DFT results

| crystal | space group | functional | remark | enthalpy of formation [eV atom⁻¹] | expt. |
|---|---|---|---|---|---|
| manganese cobalt germanide MnCo$_2$Ge | #225 | RPA@PBEsol | doubtful: it includes the strain energy of another functional's geometry | -0.24 | formation enthalpy -126.4 kJ/mol (powder, 298 K, high-temperature direct synthesis calorimetry) |
| iron palladium boride FePd$_3$B$_4$ | #25 | MACE-MPA-0 (machine-learned potential) | - | -0.01 | - |
| GdAuOSe | #129 | r2SCAN | - | -1.97 | - |
| barium gallium oxide Ba$_3$GaO | #221 | TM | - | -1.21 | - |
| TaMoCo$_3$Ni$_3$ intermetallic | #38 | PBEsol | - | -0.22 | - |
| AcAgTeO$_6$ | #149 | LAK | - | -1.70 | - |
| MgZr4InC2 | P-6m2 | PBEsol | - | -0.64 | - |
| FeWS2Se2 | C2/m | r²SCAN+rVV10 | - | -0.41 | - |
| lanthanum osmium selenide La$_5$OsSe$_4$ | #87 | LDA | doubtful: it includes the strain energy of another functional's geometry | -1.56 | - |
| Al$_3$BNAs$_3$ | #8 | PBEsol | - | -0.25 | - |
| chromium hafnium zirconium sulfide Cr$_2$HfZr$_2$S$_8$ | #12 | PET-OMat-S (machine-learned potential) | - | -1.20 | - |
| Cs$_3$Ag$_2$Cl$_3$IBr | #119 | r²SCAN+D4 | doubtful: it includes the strain energy of another functional's geometry | -1.52 | - |
| strontium calcium iridium oxide SrCaIr$_2$O$_6$ | #12 | HSE06 | - | -1.69 | - |
| CH$_7$Ga$_3$O | #2 | rVV10 | - | 0.08 | - |
| La9Ir2Sn3 | P-3m1 | PET-OMat-S (machine-learned potential) | - | -0.54 | - |
| lanthanum ruthenium carbide LaRuC$_2$ | #76 | MS1 | doubtful: it includes the strain energy of another functional's geometry | -0.13 | - |